Computed values

AgCuS [Cmcm] / PET-OMAD-S+D3(BJ) (machine-learned potential) (remark: doubtful: it relaxed to a cell whose proportions differ from the given one's by over 8%; without LO-TO splitting) / highest-frequency Γ mode without LO–TO splitting 318 cm⁻¹
Mn₃Fe₃Sn₂ [#187] / LAK / net spin moment 2.09 Bohr magnetons per atom
10H-ZnS [#186], -0.5% axial strain in the [112̄0] direction / DFT-LDA / effective mass of electrons 0.15 m_0 [observed: unstrained ZnS (hexagonal (C6v)): electron mass 0.28 m_e (single crystal)]
rhombohedral KNbO₃ / rSCAN / calculated Eg^dir 4.001 eV
IrCoAl₂ [#123], +2.4% [100] uniaxial strain, lateral dimensions fixed / DFT (PBE) / calculated band gap 0.00 eV
VRuSi [#216] / DFT (PBE) / V/N 15.6 Å³/atom
Al₄BiAs₂Sb [#160] / HSE06+D3(BJ) / calculated band gap 0.36 eV
H₂NiO₂ [#164], at 1 GPa / LDA+U / net spin moment 0.40 Bohr magnetons per atom
ZrN [#194], -1.5% axial strain in the [112̄0] direction / DFT-LDA / mean lateral strain ε_lat 0.341 %
A15 V₃Si / PET-OMat-S (machine-learned potential) / V/N 13.0 Å³/atom [observed: volume 13.24 Å³/atom (diffraction)]
AlScGa6N8 [C2/m] / r2SCAN meta-GGA / effective mass of electrons 0.23 m_0
KNa₂CuO₂ [#107] / DFT (PBEsol) / lowest zone-center optical phonon frequency (negative if imaginary) 92.74 cm⁻¹ / mean electronic dielectric constant ε∞ 3.378 / direction-averaged n(0) 1.838
ScSbSe3 [Pnma] / PET-OMat-S+D3(BJ) (machine-learned potential) / formation enthalpy -0.96 eV per atom
TlYGe₂N₄ [#82] / DFT (PBEsol) (remark: doubtful) / formation enthalpy -0.31 eV per atom
ordered AlP₀.₅As₀.₅ [#156], sheared by +1.2% between the [0001] and [11̄00] axes / GLLB-SC (remark: doubtful) / effective mass of electrons 0.37 m_0
Co₃NiCu [#160], +0.8% axial strain in the [0001] direction / DFT (PBEsol) / V/N 10.6 Å³/atom
LuFe₂O₄ [#12] / DFT (PBE) / net spin moment 0.00 Bohr magnetons per atom [observed: LuFe2O4 (charge-ordered layered rhombohedral-derived, R-3m): saturation moment per atom 0.4143 μB (magnetisation)]
Dy₂IrNi [#225], +1.5% axial strain in the [001] direction / PET-OMat-S (machine-learned potential) / V/N 19.8 Å³/atom
PbTe, sheet / DFT-LDA / mean nearest-neighbour distance 2.979 Å / separation of the outermost nuclei along the surface normal 3.305 Å / cell length a 4.512 Å / mean bond length between the Pb site and its 5 nearest neighbours 3.161 Å
YScIn₂N₄ [#1] / DFT-LDA / V/N 12.4 Å³/atom
CrSi2 [P6422], +1.2% uniaxial strain along [0001] / DFT (PBEsol) / V/N 11.7 Å³/atom [observed: unstrained CrSi2 (P6422): volume 12.02 Å³/atom (diffraction)]
NbSi₄C₅ [#119], +1% axial strain in the [001] direction / SevenNet-0 (machine-learned potential) / E_strained − E_unstrained 0.592 meV/atom / longitudinal stress in uniaxial tension (+) or compression (−) 1.703 GPa
Sn₂S₂SeTe [#156] / DFT-LDA / average DOS within approximately ±0.2 eV of the Fermi level 0.250 states/eV per atom
BaSrTi₂O₆ [#123] / MACE-MPA-0 (machine-learned potential) / V/N 12.7 Å³/atom